First-principles data

| compound | space group | case | functional | mean atomic volume [Å3/atom] | expt. |
|---|---|---|---|---|---|
| zinc-blende GaP | F-43m | +0.8% biaxial strain in the (001) plane | PET-OMAD-S (machine-learned potential) | 20.3 | unstrained GaP (F-43m): volume = 20.24 Å³/atom (diffraction) |
| clausthalite (lead(II) selenide) | - | +1.5% uniaxial strain along [001] | GFN1-xTB (tight binding) | 26.4 | unstrained PbSe (Fm-3m): volume = 28.67 Å³/atom (298 K, diffraction) |
| zincblende beryllium selenide | - | -2.4% uniaxial strain along [110] | GGA-PBE | 17.1 | - |
| Li2IBr | P4/mmm | - | DFT-LDA | 21.8 | - |
| B11 TiAg | P4/nmm | - | GGA-PBEsol | 16.6 | TiAg (P4/mmm): volume = 17.17 Å³/atom (diffraction) |
| B2 MgPd | - | - | GGA-PBEsol | 15.5 | volume = 15.78 Å³/atom (diffraction) |
| half-Heusler TiCoSb | F-43m | - | PET-OMAD-S (machine-learned potential) | 16.4 | - |
| beta-carborundum | - | -1% uniaxial strain along [001] | GGA-PBEsol | 10.3 | unstrained SiC (F-43m): volume = 10.35 Å³/atom (diffraction) |
| NiSbY | F4̄3m, cubic | - | PET-MAD-S 1.6 (machine-learned potential) | 21.1 | volume = 20.96 Å³/atom (diffraction) |
| ceria (cerium(IV) oxide) | Fm3̄m, cubic | -0.75% biaxial strain in the (001) plane | MS2 | 13.1 | unstrained CeO2 (Fm-3m): volume = 13.18 Å³/atom (298 K, diffraction) |
| As₂LaSc | P4/mmm, tetragonal | - | PET-OMAD-S (machine-learned potential) | 24.9 | - |
| CN₂Nb₂V | P6̄m2, hexagonal | - | GGA-PBE | 10.4 | - |
| MgPb₃S₄ | Pm3̄m, cubic | - | LAK | 26.3 | - |
| VMoC | I-4m2 | - | GGA-PBE | 12.0 | - |
| ordered NaBr₀.₇₅Cl₀.₂₅ | Pm3̄m, cubic | - | PET-OMAD-S (machine-learned potential) | 25.2 | - |
| GeHf₂ | I4/mcm, tetragonal | +2.4% biaxial strain in the (001) plane | GGA-PBEsol | 19.5 | - |